Computed values

With DFT (PBEsol), we obtain for W5MoN6 [P3m1] a lattice parameter a of 2.893 Å, a c of 19.10 Å, a theoretical density of 13.18 g cm⁻³ and an average nearest-neighbor distance of 1.982 Å.
Calculations on PdNi2AgIn2 [Cmmm] with r2SCAN meta-GGA yield a lattice parameter a of 5.482 Å, a cell parameter along the b axis of 9.040 Å, a c of 4.310 Å, a theoretical density of 8.727 g cm⁻³ and an average nearest-neighbor distance of 2.623 Å.
With r2SCAN+D3(BJ), we obtain for Te2PtS6 [C2/m] a lattice parameter a of 11.62 Å, a cell parameter along the b axis of 3.611 Å, a c of 11.02 Å, a theoretical density of 4.985 g cm⁻³, an average nearest-neighbor distance of 2.454 Å and a conventional unit cell angle β of 112.1 degrees.
With DFT (PBEsol), we obtain for Fe4SbAs [Imma] a lattice parameter a of 5.351 Å, a cell parameter along the b axis of 5.368 Å, a c of 11.62 Å, a theoretical density of 8.358 g cm⁻³, an average nearest-neighbor distance of 2.456 Å and a mean separation ⟨d⟩ between antimony and its 9 closest neighbors of 2.635 Å.
Calculations on NiPSe3 [C2/m] (+3.6% isotropic strain within the (001) plane) with r2SCAN+rVV10 (remark: not the ground state) yield a lattice parameter a of 6.364 Å, a cell parameter along the b axis of 11.02 Å, a c of 6.826 Å, a theoretical density of 4.761 g cm⁻³, an average nearest-neighbor distance of 2.297 Å and a smallest first-neighbour distance of selenium of 2.233 Å. In experiments on NiPSe3 (C2/m), a = 6.14 Å (on the paper's own axes).
With r2SCAN meta-GGA, we obtain for SnSiGe2 [P3m1] (at a pressure of 4.5 GPa) a lattice parameter a of 4.023 Å, a c of 6.701 Å, a theoretical density of 5.163 g cm⁻³, an average nearest-neighbor distance of 2.450 Å, a smallest first-neighbour distance of germanium of 2.419 Å and a longest Ge–neighbour distance in the first coordination sphere of 2.530 Å.
With r2SCAN meta-GGA, we obtain for Cs2WO2F4 [C2/m] a lattice parameter a of 11.08 Å, a cell parameter along the b axis of 6.213 Å, a c of 5.003 Å, a theoretical density of 5.379 g cm⁻³, an average nearest-neighbor distance of 2.166 Å and a conventional unit cell angle β of 91.76 degrees.
With r2SCAN meta-GGA, we obtain for Mg2NiCu3 [R-3m] a lattice parameter a of 4.853 Å, a c of 12.09 Å, a theoretical density of 6.017 g cm⁻³ and an average nearest-neighbor distance of 2.570 Å.
Calculations on LiLuNiSn [F-43m] with HSE06 hybrid DFT yield a lattice parameter a of 6.438 Å, a theoretical density of 8.944 g cm⁻³, an average nearest-neighbor distance of 2.788 Å, a smallest first-neighbour distance of tin of 2.788 Å and a longest Sn–neighbour distance in the first coordination sphere of 2.788 Å.
With r2SCAN meta-GGA, we obtain for Ni3InSn2 [P6/mmm] (-1.5% isotropic strain within the (0001) plane) a lattice parameter a of 5.197 Å, a c of 4.266 Å, a theoretical density of 8.791 g cm⁻³, an average nearest-neighbor distance of 2.602 Å, a smallest first-neighbour distance of tin of 2.608 Å and a longest Sn–neighbour distance in the first coordination sphere of 2.608 Å.
Calculations on In7PAs6 [R3m] (at a pressure of 8 GPa) with r2SCAN meta-GGA yield a lattice parameter a of 4.150 Å, a c of 71.15 Å, a theoretical density of 6.029 g cm⁻³, an average nearest-neighbor distance of 2.535 Å, a smallest first-neighbour distance of arsenic of 2.547 Å and a longest As–neighbour distance in the first coordination sphere of 2.555 Å.
With r2SCAN meta-GGA, we obtain for Mg3CdTe4 [P-43m] a lattice parameter a of 6.484 Å, a theoretical density of 4.238 g cm⁻³, an average nearest-neighbor distance of 2.802 Å, a smallest first-neighbour distance of tellurium of 2.796 Å and a longest Te–neighbour distance in the first coordination sphere of 2.844 Å.
With HSE06 hybrid DFT, we obtain for MnZn2CoSe4 [P-42m] (+1.5% axial strain in the [001] direction) a lattice parameter a of 5.778 Å, a c of 5.870 Å, a theoretical density of 4.750 g cm⁻³, an average nearest-neighbor distance of 2.525 Å, a smallest first-neighbour distance of selenium of 2.520 Å and a longest Se–neighbour distance in the first coordination sphere of 2.544 Å.
Calculations on TaRuFe4 [F-43m] with r2SCAN meta-GGA yield a lattice parameter a of 6.789 Å, a theoretical density of 10.73 g cm⁻³ and an average nearest-neighbor distance of 2.536 Å.
With HSE06 hybrid DFT, we obtain for Pb2CdSnSe4 [R3m] a lattice parameter a of 4.259 Å, a c of 41.54 Å, a theoretical density of 7.341 g cm⁻³, an average nearest-neighbor distance of 2.976 Å, a smallest first-neighbour distance of tin of 3.001 Å and a longest Sn–neighbour distance in the first coordination sphere of 3.013 Å.
With r2SCAN meta-GGA, we obtain for Al4PAs3 [I-42m] a lattice parameter a of 5.625 Å, a c of 11.25 Å, a theoretical density of 3.395 g cm⁻³ and an average nearest-neighbor distance of 2.410 Å.